Calculated properties

G₀W₀@r2SCAN predicts that Rb2Ac2SeS3 (space group P3m1) has a calculated difference between the direct and fundamental G0W0 band gaps without excitonic effects of 0.20 eV.
r2SCAN predicts that Li4Sn (space group R-3m) has a K0 of 26 GPa.
r2SCAN gives Rb₂SF₆ (space group R3m, rhombohedral) a heat of formation of -2.23 eV atom⁻¹.
HSEsol gives K₅NaS₃ (space group Imm2, orthorhombic) a calculated smallest direct band-gap energy Eg,dir of 3.32 eV, a crystal density of 1.86 g cm⁻³ and an E_compound − E_competing phases of 30 meV per atom.
PBE predicts that KAgTe (space group I4/mmm, tetragonal) has a cell volume per atom of 47.6 A^3/atom.
r2SCAN predicts that TmRh6As4 (space group P-6m2) has a crystal density of 10.62 g cm⁻³, an E_compound − E_competing phases of 8 meV per atom and a DOS at EF of 0.48 per eV per atom.
r2SCAN+U predicts that Li₂MoTcO₆ (space group R3, rhombohedral) has a magnetic moment per atom of 0.00 μ_B/atom.
r2SCAN+U predicts that CdCrF₅ (space group Immm, orthorhombic) has a heat of formation of -2.78 eV atom⁻¹.
r2SCAN gives LiMn₂AgAs₂ (space group P4₂22, tetragonal) a maximal altermagnetic spin-splitting energy of 0.41 eV, a mean altermagnetic spin-splitting energy ⟨ΔE⟩ of 0.109 eV and an energy by which the lowest altermagnetic ordering is favored over its best non-AM competitor of 14.9 meV per magnetic atom.
r2SCAN gives Ba₃Mn₄Rh₂As₆ (space group I4/mmm, tetragonal) a magnetic moment per atom of 0.00 μ_B/atom.
r2SCAN+U predicts that Li2CoTcO4 (space group C2) has a heat of formation of -1.85 eV atom⁻¹.
r2SCAN+rVV10 predicts that Tl₄BaTe₃ (space group P4/ncc, tetragonal) has a shear modulus G of 12 GPa and a modulus of elasticity in tension of 30 GPa.
r2SCAN+rVV10 predicts that Bi₂MnGaO₆ (space group Cm, monoclinic) has a maximum atomic magnetic moment μ_max of 3.21 Bohr magnetons, a saturation magnetisation μ_0M_s of 0.36 T and an energy gain of the FM state over the most stable alternative spin configuration of 11 meV per magnetic atom.
r2SCAN gives Rh₈Ag₄Te₅ (space group I4/m, tetragonal) a crystal density of 10.29 g cm⁻³, a cohesive energy Ec of 3.97 eV atom⁻¹ and a DOS at EF of 0.70 per eV per atom.
HSE06 gives monoclinic dysprosium oxide (space group C2/m, monoclinic) (remark: 4f levels left out) a calculated smallest direct band-gap energy Eg,dir of 5.83 eV. When Dy2O3 (Ia-3) is measured, the band gap is 4.9 eV (optical edge).
r2SCAN predicts that LiOsO₂(OH)₂ (space group Fdd2, orthorhombic) has a maximal altermagnetic spin-splitting energy of 0.39 eV, a mean altermagnetic spin-splitting energy ⟨ΔE⟩ of 0.073 eV and an energy by which the lowest altermagnetic ordering is favored over its best non-AM competitor of 219.3 meV per magnetic atom.
r2SCAN gives La₂ThO₄Cl₂ (space group I4/mmm, tetragonal) a magnetic moment per atom of 0.00 μ_B/atom.
r2SCAN+U predicts that Mg₃Ni₂F₁₂ (space group R3, rhombohedral) has a crystal density of 3.76 g cm⁻³ and an E_compound − E_competing phases of 36 meV per atom.
PBEsol predicts that U₂Co₅B₄ (space group Fmmm, orthorhombic) (compare: mixture) has a PBEsol equilibrium volume of 10.72 A^3/atom, a formation energy calculated with the PBEsol functional of -0.412 eV atom⁻¹ and a largest atomic magnetic moment calculated with the PBEsol functional of 0.87 Bohr magnetons.
an independent-particle absorption spectrum (r2SCAN+U, shifted to HSE06's gap) predicts that Al₃CrO₆ (space group R3, rhombohedral) (gap: HSE06, wavelength: 589, thickness: 500) has an Abbe value of 56.3.
r2SCAN gives LiMgGaH₆ (space group P4₂nm, tetragonal) a heat of formation of -0.10 eV atom⁻¹.
PBE gives Ba₂OTe₂ (space group Immm, orthorhombic) a crystal density of 5.38 g cm⁻³, an E_compound − E_competing phases of 305 meV per atom, a cohesive energy Ec of 3.89 eV atom⁻¹ and a DOS at EF of 0.49 per eV per atom.
r2SCAN+rVV10 gives NiAlO₃ (space group R3, rhombohedral) a crystal density of 5.10 g cm⁻³, an E_compound − E_competing phases of 13 meV per atom and a cohesive energy Ec of 5.67 eV atom⁻¹.
r2SCAN+U predicts that Cr₃O₈ (space group P-1, triclinic) has a crystal density of 3.13 g cm⁻³.
r2SCAN with independent particles and HSE06's gap, at 589 nm predicts that NaAg(NO₂)₂ (silver sodium nitrite) (space group Fdd2, orthorhombic) (gap: HSE06, wavelength: 589, thickness: 500) has a n at 589 nm (for ħω < direct Eg) of 1.76 and a birefringence Δn at 589 nm for a photon energy below the direct gap of 0.445.
r2SCAN predicts that CuMn₂O₄ (copper manganite) (space group C2/c, monoclinic) has a maximum atomic magnetic moment μ_max of 3.29 Bohr magnetons, a saturation magnetisation μ_0M_s of 0.00 T and an energy gain of the FM state over the most stable alternative spin configuration of -9 meV per magnetic atom.
optB86b-vdW gives BaBO₂Cl (space group P2₁, monoclinic) a cell volume per atom of 18.7 A^3/atom.
r2SCAN gives MoPd₂ (space group Immm, orthorhombic) a magnetic moment per atom of 0.00 μ_B/atom.
r2SCAN gives Th₂SbI₂ (space group R-3m, rhombohedral) a heat of formation of -1.16 eV atom⁻¹.
r2SCAN gives MgTi(BO₃)₂ (space group R-3, rhombohedral) a K0 of 158 GPa.
r2SCAN predicts that Ba₂NiTaO₆ (space group Fm-3m, cubic) has a heat of formation of -2.71 eV atom⁻¹.
r2SCAN+U gives Rb₂KCrO₄ (space group C2/m, monoclinic) an O₂ release energy of 6.28 eV per molecule and a first-step weight loss due to O₂ release of 2.0 %.